luzonite Ga3AlAs4 (P-43m), +2.4% biaxial strain in the (001) plane / r2SCAN / mean electron effective mass: 0.06 electron masses
hexagonal diamond Sn (P63/mmc), started as P63/mmc / r2SCAN / volume: 35.4 Å³ per atom [measured: Sn (I41/amd): volume = 27.05 Å³/atom (diffraction)]
Ca2FeTeO6 (Fm-3m), same cell size and shape as Sr2FeTeO6 / PBEsol / net magnetic moment: 0.41 μB per atom
SnGeC14 (P-4m2), biaxially strained by +0.5% in the (001) plane / MACE-MPA-0 (machine-learned potential) / volume: 7.4 Å³ per atom
TiAu2 (I4/mmm) / PBEsol / Drude plasma energy (along c): 1.790 eV / resistivity times mean free path, ρλ (mean over directions): 24.50 10⁻¹⁶ Ω m² / resistivity times mean free path, ρλ (in the basal plane): 21.84 10⁻¹⁶ Ω m² / resistivity times mean free path, ρλ (along c): 32.35 10⁻¹⁶ Ω m²
ScHf2Nb (Pmm2), biaxially strained by +0.75% in the (001) plane / PBE / longest distance from Hf to its first shell of neighbours: 3.260 Å / strain normal to the (001) plane: -0.695 %
ScPb2TaO6 (Amm2), -1% uniaxial strain along [001] / WC / volume: 13.4 Å³ per atom
4H-SiC (P63mc), started as P63mc / PBE (remark: doubtful: it includes the strain energy of another functional's geometry) / energy relative to the R3m structure: -749.4 meV/atom
ε-FeSi-type NiSi / PBE / volume: 11.5 Å³ per atom [measured: NiSi (Pnma): volume = 12.09 Å³/atom (diffraction)]
InAlPSb (P-4m2), same cell size and shape as InAlAsSb / MACE-MPA-0 (machine-learned potential) (remark: without LO-TO splitting) / highest zone-center phonon frequency: 329 cm⁻¹
cubic SrCl2, (001)-plane biaxial strain: +2%, cell clamped out of plane / PBEsol / static dielectric constant: 8.7 [measured: unstrained SrCl2 (Fm-3m): static permittivity = 9.19 (298 K)]
Li2MnO2F (Cc), biaxially strained by +2% in the (001) plane / PBEsol / largest spin moment on one atom: 3.611 μB / energy relative to the unstrained cell: 3.825 meV/atom / mean in-plane stress, positive in tension: 3.939 GPa
Ba3SnO4, isolated sheet, +2% uniaxial strain along the shortest lattice vector / PBEsol (remark: doubtful) / electron affinity: 2.85 eV
3R-MoSSe (R3m), +2% biaxial strain in the (0001) plane, other dimensions held / GLLB-SC / hole mass (harmonic mean over directions): 0.700 m_e
KLaHfZrO6 (I-4) / HSE06@PBE / computed smallest direct gap: 5.779 eV
NiMnV2O7 (C2) / HSE06 / net magnetic moment: 0.64 μB per atom
half-Heusler LuNiBi / HSE06 / computed band gap: 0.21 eV
Sc2PtCdZn2 (Amm2) / PBEsol / lattice constant a: 8.708 Å / lattice constant b: 5.335 Å / lattice constant c: 8.935 Å / density: 8.451 g/cm³ / mean distance to the nearest neighbour: 2.683 Å / shortest distance from Zn to its first shell of neighbours: 2.556 Å
Co2Ag2In3Al3 (Pm), -4.5% biaxial strain in the (001) plane / PBEsol / lattice constant a: 5.043 Å / lattice constant b: 3.986 Å / lattice constant c: 8.414 Å / density: 7.455 g/cm³ / mean distance to the nearest neighbour: 2.482 Å / shortest distance from Al to its first shell of neighbours: 2.372 Å
hcp Ru, (10-10)-plane biaxial strain: +3%, cell clamped out of plane / PET-OMAD-S (machine-learned potential) / lowest optical phonon at the zone centre (negative if imaginary): 164.0 cm⁻¹
InAlP2 (P-4m2) / r2SCAN / hole mass (harmonic mean over directions): 0.290 m_e
Mg2Br3Cl, sheet / r2SCAN / hole mass (harmonic mean over directions): 0.798 m_e / mean in-plane Young's modulus of the sheet: 25.27 N/m
GaAl2As3 (Imm2), under 6 GPa / PBEsol / volume: 21.3 Å³ per atom
ScInSi2O7 (C2) / LDA / computed band gap: 3.52 eV